DFT results

- TlPtBiO6 [P312], +0.8% biaxial strain in the (10-10) plane: SOGGA volume per atom 13 Å3/atom
- FePt$_{2}$Co [Pmmm]: rVV10 near-Fermi-level density of states (DOS, window half-width ≈ 0.2 eV) 1.013 states/eV per atom, average electron speed at the Fermi level 3.069 10⁵ m/s, spin polarization near the Fermi level -59.95 %, Hill shear modulus 88.49 GPa, aggregate Young's modulus Y (VRH) 231.4 GPa, max. atomic spin moment m$_{s}$ 3.023 μB
- hexagonal Sb$_{2}$Te [P$\bar{3}$m1], under +3% shear between [11$\bar{2}$0] and [1$\bar{1}$00]: rVV10 near-Fermi-level density of states (DOS, window half-width ≈ 0.2 eV) 0.073 states/eV per atom, strain energy 2.503 meV per atom, shear stress 0.751 GPa
- Pt$_{2}$Cu$_{2}$Al [R$\bar{3}$m]: DFT (r2SCAN) single-crystal elastic constant C33 312.3 GPa, single-crystal elastic constant C44 44.93 GPa, Poisson's ratio ν$_{H}$ in the Hill approximation 0.346, longitudinal acoustic velocity (polycrystalline average) 4.603 km/s, transverse wave speed c$_{T}$ in a polycrystalline solid 2.236 km/s, Debye temperature (elastic) 311.9 K
- Hf$_{2}$Ni$_{2}$GaBi [P$\bar{4}$m2]: BLYP volume per atom 20 Å3/atom
- NbPt$_{3}$ [Pm$\bar{3}$m]: SOGGA volume per atom 15 Å3/atom [expt.: NbPt3 (P21/m): volume 15.35 Å³/atom (diffraction)]
- NbNi$_{2}$Ag$_{3}$Al$_{2}$ [P3m1]: PET-OMat-S (machine-learned potential) Hill shear modulus 23.78 GPa, aggregate Young's modulus Y (VRH) 66.99 GPa, single-crystal elastic constant C11 157.8 GPa, single-crystal elastic constant C12 129.0 GPa, single-crystal elastic constant C13 80.06 GPa, single-crystal elastic constant C33 204.7 GPa
- ScPt$_{5}$Sb [P4/mmm], under 1.5 GPa pressure: r²SCAN+D3(BJ) near-Fermi-level density of states (DOS, window half-width ≈ 0.2 eV) 0.145 states/eV per atom
- C$_{3}$H$_{5}$NSe$_{2}$ [P$\bar{1}$]: r²SCAN+D4 harmonic mean of the directional hole effective masses 1.551 m_e
- CoAu$_{2}$SnIn [P3m1], ferromagnetic configuration: TM formation energy from the elements 0.0 eV per atom
- ZnSc$_{2}$GeN$_{4}$ [I$\bar{4}$2m]: hybrid DFT (HSE06) calculated VBM–CBM gap 3.4 eV
- RhPdIn$_{2}$ [P4/mmm], P4/mmm ordered phase, 33% dissimilar pairs: hybrid DFT (HSE06) (remark: doubtful) near-Fermi-level density of states (DOS, window half-width ≈ 0.4 eV) 0.341 states/eV per atom
- MgSc$_{2}$Rh [P4/mmm]: PET-OMat-S (machine-learned potential) formation energy from the elements -0.5 eV per atom
- CuTa$_{2}$W$_{5}$ [Pm]: DFT-PBEsol near-Fermi-level density of states (DOS, window half-width ≈ 0.2 eV) 0.533 states/eV per atom
- La$_{2}$Ni$_{4}$ZnGa$_{3}$ [P$\bar{4}$m2], +2.4% axial strain in the [110] direction: DFT-PBEsol near-Fermi-level density of states (DOS, window half-width ≈ 0.2 eV) 0.772 states/eV per atom, σ$_{uniaxial}$ (tensile > 0) 0.170 GPa
- RuCuAl4 [C2/m], -1.5% uniaxial strain along [100]: MS-B86bl near-Fermi-level density of states (DOS, window half-width ≈ 0.2 eV) 0.206 states/eV per atom
- Ti$_{4}$CoGa$_{3}$ [P4/mmm]: hybrid DFT (HSE06) volume per atom 15 Å3/atom
- HfZrW$_{2}$C$_{4}$ [P2/m]: PET-OMAD-S (machine-learned potential) (remark: without LO-TO splitting) ω$_{max}$(Γ) 705 1/cm
- Sc$_{8}$TiP$_{6}$ [R$\bar{3}$], under 1.5 GPa pressure: DFT-PBEsol single-crystal elastic constant C33 81.16 GPa, single-crystal elastic constant C44 69.08 GPa, Poisson's ratio ν$_{H}$ in the Hill approximation 0.261, longitudinal acoustic velocity (polycrystalline average) 6.334 km/s, transverse wave speed c$_{T}$ in a polycrystalline solid 3.600 km/s, Debye temperature (elastic) 446.7 K
- AuCl3 [P21/c]: GW (G0W0 from r²SCAN) lowest photon energy hν with α ≥ 10 μm⁻¹ 3.514 eV, power reflection coefficient at 589 nm 13.89 %, index of refraction at 589 nm 2.188, extinction coefficient at 589 nm 0.000, index of refraction at 193 nm 1.555, extinction coefficient at 193 nm 1.245
- TiFeCoSi [P4$_{2}$22]: SevenNet-0 (machine-learned potential) Hill shear modulus 60.31 GPa, aggregate Young's modulus Y (VRH) 164.4 GPa, highest Gamma-point phonon wavenumber of the calculated cell 357.4 1/cm, total energy with respect to the F$\bar{4}$3m-ordered phase 125.4 meV per atom, Poisson's ratio ν$_{H}$ in the Hill approximation 0.362, longitudinal acoustic velocity (polycrystalline average) 6.407 km/s
- CsSrCO$_{3}$F [P$\bar{6}$m2], (11$\bar{2}$0) plane strained biaxially by -3%, remaining dimensions unchanged: TASK CBM effective mass 1.39 m_e
- In$_{8}$As$_{7}$Sb [R3]: SevenNet-0 (machine-learned potential) (remark: without LO-TO splitting) ω$_{max}$(Γ) 198 1/cm
- K$_{2}$NaGeOF$_{5}$ [I4mm]: DFT (r2SCAN) CBM effective mass 0.59 m_e